crystal; symmetry; system; theory; remark; result; expt.
Nb2CN; P3m1; -; MGGAC; -; density of electronic states g(E) within roughly 0.2 eV on either side of the Fermi level 0.647 states/eV per atom; -
PbTa2; I4/mmm; under biaxial strain of -1.2% in the (110) plane; PBEsol; -; "density of electronic states g(E) within roughly 0.2 eV on either side of the Fermi level 0.414 states/eV per atom; average band velocity magnitude at EF 5.225 10⁵ m/s; E_strain 5.781 meV per atom; average in-plane stress (tensile positive) -4.059 GPa"; -
AlIrMo3Nb3; R3; -; WC; doubtful: the average over energy may be far from the value at the Fermi level itself, and can even change the other way; density of electronic states g(E) within roughly 0.2 eV on either side of the Fermi level 1.165 states/eV per atom; -
Al3CoSc3Ge2; P-62m; -; PBEsol; -; "density of electronic states g(E) within roughly 0.2 eV on either side of the Fermi level 0.335 states/eV per atom; modulus of rigidity (Hill average) 84.81 GPa; modulus of elasticity (Hill average) 202.2 GPa; elastic constant C11 205.3 GPa; elastic constant C12 51.44 GPa; elastic constant C13 67.64 GPa"; -
In3ZnBa2; Cm; -; PBEsol+D3(BJ); -; density of electronic states g(E) within roughly 0.2 eV on either side of the Fermi level 0.523 states/eV per atom; -
AlZn2Rh4Hf; P4/mmm; -; TM; -; density of electronic states g(E) within roughly 0.2 eV on either side of the Fermi level 0.211 states/eV per atom; -
D03 Fe3Ga; Fm-3m; +6.75% shear strain between [001] and [110]; r2SCAN+rVV10; -; "density of electronic states g(E) within roughly 0.2 eV on either side of the Fermi level 0.692 states/eV per atom; average band velocity magnitude at EF 3.605 10⁵ m/s; degree of spin polarisation around EF -51.68 %; highest spin magnetic moment among all atomic sites 2.666 Bohr magnetons; E_strain 12.69 meV per atom; stress in shear 6.443 GPa"; unstrained Fe3Ga (Fm-3m): ordered moment 2.5 μB (for Fe)
CuAgZr4; I422; -; PBEsol; -; "density of electronic states g(E) within roughly 0.2 eV on either side of the Fermi level 1.346 states/eV per atom; modulus of rigidity (Hill average) 10.84 GPa; modulus of elasticity (Hill average) 31.56 GPa; elastic constant C11 150.3 GPa; elastic constant C12 102.9 GPa; elastic constant C13 98.63 GPa"; -
AgRu; Pmma; -; BEEF-vdW; -; "density of electronic states g(E) within roughly 0.2 eV on either side of the Fermi level 1.047 states/eV per atom; average band velocity magnitude at EF 2.941 10⁵ m/s"; -
NaCl-type indium monoselenide; -; -; HSE06+D3(BJ); -; "density of electronic states g(E) within roughly 0.2 eV on either side of the Fermi level 0.433 states/eV per atom; average band velocity magnitude at EF 9.499 10⁵ m/s"; -
Sn2TlPtBa; Imm2; -; vdW-DF3-opt1; -; density of electronic states g(E) within roughly 0.2 eV on either side of the Fermi level 0.440 states/eV per atom; -
Ag2Ti2C; R-3m; -; r2SCAN; -; "density of electronic states g(E) within roughly 0.2 eV on either side of the Fermi level 0.464 states/eV per atom; Drude plasma energy ħω_p averaged over directions 2.054 eV; intraband plasma frequency ωp (E ∥ ab) 2.034 eV; intraband plasma frequency ωp (E ∥ c) 2.093 eV; directionally averaged resistivity–mean free path product 30.10 10⁻¹⁶ Ω m²; basal-plane ρλ 30.63 10⁻¹⁶ Ω m²"; -
Pd3Pt; Cmmm; -; HISS; -; "density of electronic states g(E) within roughly 0.2 eV on either side of the Fermi level 1.162 states/eV per atom; average band velocity magnitude at EF 3.628 10⁵ m/s"; -
AuInGe2O6; R3; -; r2SCAN+rVV10; -; density of electronic states g(E) within roughly 0.2 eV on either side of the Fermi level 0.240 states/eV per atom; -
TaHfW4Mo2; P-4m2; -; PBEsol; -; "density of electronic states g(E) within roughly 0.2 eV on either side of the Fermi level 0.554 states/eV per atom; modulus of rigidity (Hill average) 110.9 GPa; modulus of elasticity (Hill average) 292.0 GPa; elastic constant C11 406.0 GPa; elastic constant C12 213.5 GPa; elastic constant C13 177.7 GPa"; -
alpha′-Ag3In; Pm-3m; +3.38% shear strain between [001] and [110]; r2SCAN-L; -; "density of electronic states g(E) within roughly 0.2 eV on either side of the Fermi level 0.310 states/eV per atom; average band velocity magnitude at EF 11.94 10⁵ m/s; stress in shear 0.682 GPa"; -
Ca2PtSn; P4/mmm; -; HSE06; doubtful; "density of electronic states g(E) within roughly 0.2 eV on either side of the Fermi level 0.298 states/eV per atom; average band velocity magnitude at EF 7.768 10⁵ m/s"; -
TaPd2P2; P-3m1; -; PBEsol; -; "density of electronic states g(E) within roughly 0.2 eV on either side of the Fermi level 0.470 states/eV per atom; modulus of rigidity (Hill average) 51.51 GPa; modulus of elasticity (Hill average) 141.5 GPa; elastic constant C11 256.3 GPa; elastic constant C12 142.3 GPa; elastic constant C13 161.8 GPa"; -
WNi2; Immm; -; HSE06; -; "density of electronic states g(E) within roughly 0.2 eV on either side of the Fermi level 0.385 states/eV per atom; average band velocity magnitude at EF 6.360 10⁵ m/s; modulus of rigidity (Hill average) 117.2 GPa; modulus of elasticity (Hill average) 308.5 GPa; ν_VRH 0.316; longitudinal wave speed cL in a polycrystal 5.600 km s⁻¹"; -
HfTa3Si2; Fmm2; -; r2SCAN+SOC; -; density of electronic states g(E) within roughly 0.2 eV on either side of the Fermi level 0.529 states/eV per atom; -
HfNi2P2; I4/mmm; -; BEEF-vdW; -; density of electronic states g(E) within roughly 0.2 eV on either side of the Fermi level 0.393 states/eV per atom; -
SnMoTi2; P4/mmm; -; MS-B86bl; -; "density of electronic states g(E) within roughly 0.2 eV on either side of the Fermi level 0.593 states/eV per atom; average band velocity magnitude at EF 3.224 10⁵ m/s"; -
Sc2ZrN3; Immm; -1.5% uniaxial strain along [010], other dimensions held; r2SCAN; -; "density of electronic states g(E) within roughly 0.2 eV on either side of the Fermi level 0.183 states/eV per atom; E_strain 4.099 meV per atom; uniaxial stress (tension positive) -7.850 GPa"; -
HfYB4; P6/mmm; -; r2SCAN+rVV10; -; "density of electronic states g(E) within roughly 0.2 eV on either side of the Fermi level 0.208 states/eV per atom; Drude plasma energy ħω_p averaged over directions 5.536 eV; intraband plasma frequency ωp (E ∥ ab) 5.770 eV; intraband plasma frequency ωp (E ∥ c) 5.034 eV; directionally averaged resistivity–mean free path product 12.70 10⁻¹⁶ Ω m²; basal-plane ρλ 11.65 10⁻¹⁶ Ω m²"; -
ordered Hf0.5Zr0.5B; Amm2; -; r2SCAN; -; "density of electronic states g(E) within roughly 0.2 eV on either side of the Fermi level 0.563 states/eV per atom; average band velocity magnitude at EF 4.076 10⁵ m/s; Drude plasma energy ħω_p averaged over directions 4.899 eV; directionally averaged resistivity–mean free path product 10.77 10⁻¹⁶ Ω m²"; -
Pd2LaSb; R-3m; -; r2SCAN; -; "density of electronic states g(E) within roughly 0.2 eV on either side of the Fermi level 0.358 states/eV per atom; average band velocity magnitude at EF 6.586 10⁵ m/s; Drude plasma energy ħω_p averaged over directions 4.510 eV; intraband plasma frequency ωp (E ∥ ab) 4.969 eV; intraband plasma frequency ωp (E ∥ c) 3.411 eV; directionally averaged resistivity–mean free path product 17.63 10⁻¹⁶ Ω m²"; -
SnAgAuBaGe; C2; -; HSE06; -; density of electronic states g(E) within roughly 0.2 eV on either side of the Fermi level 0.302 states/eV per atom; -
Sn2S3; R-3m; -; HSE06; -; density of electronic states g(E) within roughly 0.2 eV on either side of the Fermi level 0.199 states/eV per atom; -
In2SiO; I-42d; -; LDA; -; density of electronic states g(E) within roughly 0.2 eV on either side of the Fermi level 0.104 states/eV per atom; -
Heusler FeCo2Ge; Fm-3m; +2.4% uniaxial strain along [110]; r2SCAN; -; "density of electronic states g(E) within roughly 0.2 eV on either side of the Fermi level 0.154 states/eV per atom; average band velocity magnitude at EF 9.816 10⁵ m/s; degree of spin polarisation around EF 97.76 %; highest spin magnetic moment among all atomic sites 3.146 Bohr magnetons; E_strain 5.480 meV per atom; uniaxial stress (tension positive) 6.403 GPa"; -
Sc3Pd2Ru; P4/mmm; -; PBEsol; -; "density of electronic states g(E) within roughly 0.2 eV on either side of the Fermi level 0.532 states/eV per atom; modulus of rigidity (Hill average) 45.03 GPa; modulus of elasticity (Hill average) 121.5 GPa; elastic constant C11 215.0 GPa; elastic constant C12 74.29 GPa; elastic constant C13 119.7 GPa"; -
Sn2Cd2Se3Te; Pm; -; r2SCAN; -; density of electronic states g(E) within roughly 0.2 eV on either side of the Fermi level 0.088 states/eV per atom; -